[PET-MAD-S 1.6 (machine-learned potential)] barium chromate (space group I41/a, #88), -1.5% uniaxial strain along [100]: volume = 15.5 Å³ per atom [experimental value: unstrained BaCrO4 (Pnma): volume = 15.38 Å³/atom (diffraction)]
[PET-OMat-S (machine-learned potential)] Nb2WGe2 (space group P4/mbm): lowest optical phonon at the zone centre (negative if imaginary) = 58.71 cm⁻¹